DFT results

HfO2 (P42/nmc), neutral Hf vacancy, under +3% of biaxial strain in the (001) plane, 24-atom cell, O-rich by PBEsol (remark: doubtful) -> ΔEf 5.6 eV
HfTi7Si8 (Pm), neutral Ti vacancy (site 6 of 7), 32-atom cell, from the pure elements by optB86b-vdW (remark: doubtful: it includes the strain energy of another functional's geometry) -> ΔEf 3.4 eV
GaAl2PAs2 (I-4m2) by r2SCAN -> theoretical energy gap 1.7 eV
Au2PbP2 (Cmcm) by PBE -> cell length a 3.317 Å, lattice constant b 11.53 Å, lattice parameter c 11.33 Å, density 10.16 g cm⁻³, mean nearest-neighbour distance 2.424 Å, minimum atomic pair distance r_min 2.234 Å [lab value: a = 3.236, b = 11.371, c = 11.218 Å (X-ray diffraction, on the paper's own axes)]
wurtzite GaP, (10-10) facet, 16.6 Å film by PBE+D3 (remark: doubtful: it includes the strain energy of another functional's geometry) -> specific surface energy 0.9 J/m² [lab value: GaP (zinc-blende, F-43m): surface energy = 1.9 J/m² ((110) face)]
Na₂ClBr (R-3m), (11-20) facet, 8.0 Å film by PBE+D4 -> IP 6.1 eV
3R-MoS₂ (R3m) by rVV10 -> volume per atom 18 Å³/atom [lab value: volume = 17.61 Å³/atom (diffraction)]
SnCaRb₂Cl₆ (R3), Tl-on-Rb substitution (site 1 of 2), 1 in 6 by PBE -> cell length a 7.762 Å, lattice parameter c 18.87 Å, ⟨dNN⟩ (dopant site, 6-fold coordination) 3.322 Å, relative change in volume per atom -0.141 %
IrNa₄O₄ (I4/m), (001) facet, 9.5 Å film by PBE -> mean nearest-neighbour distance 2.098 Å, geometric slab thickness excluding atomic radii 7.126 Å, minimum atomic pair distance r_min 1.938 Å
Ni₃IrGeSi₃ (Pm) by PBEsol -> formation energy from the elements -0.6 eV/atom
In₃P₂As (I4/mmm), (100) facet, 3.9 Å film by r2SCAN (remark: doubtful) -> N(E) within ~0.2 eV of EF 0.234 states/eV per atom
Ga₂InAs₃ (P1), neutral Ga vacancy defect (site 2 of 4), 24-atom cell by LDA -> avg. 1NN radial relaxation around the defect (+ outward, − inward) -0.269 Å, maximum host-atom displacement 0.373 Å
Co₂VTiSi₂ (Pmn2₁), (100) facet, 7.2 Å film by PBE -> specific surface energy 2.8 J/m²
delafossite CoPdO₂ (R-3m) by r2SCAN (remark: doubtful) -> N(E) within ~0.2 eV of EF 0.145 states/eV per atom
BiSb3Se2Te4 (Pm) by PBE+D3(BJ) -> theoretical energy gap 0.2 eV
Ga₆AsP₂Sb₃ (P31m) by MACE-MPA-0 (machine-learned potential) -> shear modulus (VRH average) 30.32 GPa, VRH Young's modulus 77.48 GPa, largest normal-mode wavenumber at the simulation cell's Brillouin-zone center 330.1 cm^-1, alloy formation enthalpy from the P3m1 parent compounds Ga₂AsSb and Ga₂PSb -6.017 meV/atom
Ti₃Zn₂O₈ (R-3m), neutral Zn on the Ti site, 26-atom cell, from the pure elements by LDA (remark: doubtful: it includes the strain energy of another functional's geometry) -> ΔEf 8.5 eV
Al2InGaTeSe3 (Cm), sheet, 2 layers by PBE+D3(BJ) (remark: doubtful) -> IP 5.7 eV
PtMg₂Li (R-3m), Au-on-Li substitution, under +2% of biaxial strain in the (111) plane, 1 in 8 by PBE -> substitution energy E_sub -0.3 eV
MgSiN₂ (P3m1) by PBEsol -> cell length a 3.084 Å, lattice parameter c 5.272 Å, density 3.075 g cm⁻³, mean nearest-neighbour distance 1.783 Å, mean nearest-neighbour (NN) separation for silicon 1.640 Å [lab value: MgSiN2 (Pna21): density = 3140 kg/m³ (ceramic, 300 K)]
AlGaSc₂N₄ (P4/mmm) by PBE (remark: doubtful: it includes the strain energy of another functional's geometry) -> formation energy from the elements -1.1 eV/atom
NbTaSc₂O₈ (C222) by MACE-MPA-0 (machine-learned potential) -> θD from the mean sound velocity 438.5 K
In2Ga5As7 (P1), neutral As-on-Ga antisite (site 3 of 5), 28-atom cell, from the pure elements by r2SCAN (remark: doubtful: it includes the strain energy of another functional's geometry) -> ΔEf 2.0 eV
ZrTa₂N₃ (P-6m2) by SCAN -> N(E) within ~0.4 eV of EF 0.345 states/eV per atom